Crystal	Symmetry	System	Theory	Remark	Calculated minimum vertical gap between the valence and conduction bands [eV]	measured
wurtzite-derived N3PZn2	-	using the r²SCAN-relaxed structure	G₀W₀@r2SCAN	-	5.25	-
F2S3SnSr2	Pnma, orthorhombic	using the r²SCAN-relaxed structure	DD-RSH-CAM with spin-orbit coupling	-	4.12	-
Cl3Er	C2/m, monoclinic	-	DFT-HSE06	4f levels left out	6.70	-
K3NaSn3Se8	P4/nbm	-	LAK	-	1.97	-
rutile O2Sn	-	using the r²SCAN-relaxed structure	DD-r2SCANH with spin-orbit coupling	-	3.97	band gap 3.8 eV (rutile, powder, UV-vis-NIR diffuse reflectance)
rock-salt BrNa	Fm-3m, cubic	lattice parameters and atomic positions from r2SCAN+rVV10	DFT-HSE06	-	5.50	band gap 7.1 eV
wurtzite ZnS	P63mc	-	optB86b-vdW	-	2.11	band gap 3.91 eV (2H, 2 K, gap at Gamma)
O3Sb2	Fd-3m, cubic	-	revPBE+D3	-	3.34	O3Sb2 (orthorhombic, Pccn): optical gap 3.3 eV
In2S5Zn2	R3m, rhombohedral	lattice parameters and atomic positions from r2SCAN+rVV10	LAK	-	0.55	band gap 2.7 eV (IIIa, 300 K, direct, E perpendicular to c, absorption)
calcite-type BGaO3	-	using the r²SCAN-relaxed structure	HSE06 with spin-orbit coupling	-	6.25	-
CdCsInTe3	C2/c, monoclinic	lattice parameters and atomic positions from r2SCAN+rVV10	G₀W₀@r2SCAN, plus r2SCAN's shift by spin-orbit coupling	-	2.34	band gap 1.78 eV (monoclinic)
LiBa4Ga5Se12	P-421c	on the r2SCAN+rVV10 structure	G₀W₀@r2SCAN, plus r2SCAN's shift by spin-orbit coupling	-	3.35	-
Ba3O8V2	R-3m, rhombohedral	using the r²SCAN-relaxed structure	an optimally tuned hybrid with spin-orbit coupling	-	6.29	band gap 3.8 eV (powder, diffuse reflectance)
Ag2Cs2S4Ti	P42/mcm, tetragonal	-	optB88-vdW	-	1.81	-
RTP (O5PRbTi)	-	-	AM05	-	3.17	optical gap 3.35 eV (along b, polarized transmission)
half-Heusler LiNZn	-	using the r²SCAN-relaxed structure	DFT-HSE06	-	1.90	band gap 1.98 eV (photoacoustic spectroscopy)